crystal	symmetry	case	functional	remark	result	lab value
LaCu3	R-3m, No. 166	-	LDA	-	average DOS within approximately ±0.2 eV of the Fermi level 0.598 states/eV per atom; average Fermi velocity 4.331 10⁵ m/s	-
TiMoGeSi3	C2	-	HSE06	-	average DOS within approximately ±0.2 eV of the Fermi level 0.240 states/eV per atom	-
Nb3Pt4	I4/mmm, No. 139	-	HISS	-	average DOS within approximately ±0.2 eV of the Fermi level 0.378 states/eV per atom	-
Nb2TiSiC4	P3m1, No. 156	+2.4% [11-20] uniaxial strain	PBEsol	-	average DOS within approximately ±0.2 eV of the Fermi level 0.311 states/eV per atom; energy relative to the unstrained structure 1.534 meV per atom; stress along the uniaxial loading direction (positive for tension) 1.643 GPa	-
Ni2AuAl	P4/mmm, No. 123	-	rSCAN	doubtful: the average over energy may be far from the value at the Fermi level itself, and can even change the other way	average DOS within approximately ±0.2 eV of the Fermi level 0.358 states/eV per atom	-
V2Sn	I4/mmm	+1% biaxial strain in the (100) plane	GAM	-	average DOS within approximately ±0.2 eV of the Fermi level 0.717 states/eV per atom; average Fermi velocity 3.248 10⁵ m/s; energy relative to the unstrained structure 2.099 meV per atom; average of the two in-plane principal stresses (tension taken as positive) 2.577 GPa	-
HfCoNiSi3	R3m, No. 160	(0001) biaxial strain, ε = +0.5%	HSE06	-	average DOS within approximately ±0.2 eV of the Fermi level 0.260 states/eV per atom; energy relative to the unstrained structure 0.611 meV per atom; average of the two in-plane principal stresses (tension taken as positive) 1.440 GPa	-
Au4Al3	I4/mmm, No. 139	under +3.6% shear between [110] and [001]	r²SCAN	-	average DOS within approximately ±0.2 eV of the Fermi level 0.145 states/eV per atom; energy relative to the unstrained structure 2.901 meV per atom; stress in shear 1.678 GPa	-
NbRu4Mo	P-6m2, No. 187	at the lattice parameters of NbW4Mo	rMS-RPBEl	doubtful: the average over energy may be far from the value at the Fermi level itself, and can even change the other way	average DOS within approximately ±0.2 eV of the Fermi level 0.542 states/eV per atom	-
ScAgCd2	Fm-3m, No. 225	-	rSCAN	-	average DOS within approximately ±0.2 eV of the Fermi level 0.438 states/eV per atom; average Fermi velocity 5.808 10⁵ m/s	-
PtB3	P-6m2, No. 187	-	LDA	-	average DOS within approximately ±0.2 eV of the Fermi level 0.291 states/eV per atom; average Fermi velocity 5.950 10⁵ m/s	-
Mg2ZnCu3	R-3m	-	r²SCAN	-	average DOS within approximately ±0.2 eV of the Fermi level 0.372 states/eV per atom; Drude plasma energy ħω_p averaged over directions 7.636 eV; Drude plasma frequency for light polarized in the basal plane 7.351 eV; intraband plasma energy for polarisation parallel to the c axis 8.175 eV; ρ × λ (directional average) 8.441 10⁻¹⁶ Ω m²; in-plane ρ_0 × λ (⊥ c) 8.993 10⁻¹⁶ Ω m²	-
CoNi2Ga	P4/mmm, No. 123	-3% [001] uniaxial strain	HSEsol	-	average DOS within approximately ±0.2 eV of the Fermi level 0.363 states/eV per atom; electron spin polarization in an energy window around E_F -49.06 %; largest local spin magnetic moment μ_spin 1.902 μ_B; energy relative to the unstrained structure 16.13 meV per atom; stress along the uniaxial loading direction (positive for tension) -3.150 GPa	-
TiMo5IrAg	Pmm2, No. 25	-	r²SCAN	-	average DOS within approximately ±0.2 eV of the Fermi level 1.026 states/eV per atom	-
CoPt8	I4/mmm, No. 139	(001) biaxial strain, ε = +0.75%	r²SCAN	-	average DOS within approximately ±0.2 eV of the Fermi level 1.038 states/eV per atom; electron spin polarization in an energy window around E_F -17.40 %; largest local spin magnetic moment μ_spin 2.348 μ_B; energy relative to the unstrained structure 1.346 meV per atom; average of the two in-plane principal stresses (tension taken as positive) 1.903 GPa	-
bcc W	-	+0.75% [110] uniaxial strain	OFR2	-	average DOS within approximately ±0.2 eV of the Fermi level 0.441 states/eV per atom; average Fermi velocity 8.158 10⁵ m/s; Drude plasma energy ħω_p averaged over directions 7.537 eV; ρ × λ (directional average) 8.481 10⁻¹⁶ Ω m²; energy relative to the unstrained structure 0.985 meV per atom; stress along the uniaxial loading direction (positive for tension) 2.817 GPa	W (Im-3m): product of resistivity and mean free path = 10.1 10⁻¹⁶ Ω m² (film, by Fuchs' model, Fuchs-Sondheimer fit of resistivity against thickness); unstrained W (Im-3m): plasma energy = 6.41 eV (Drude fit by eye to infrared optical constants)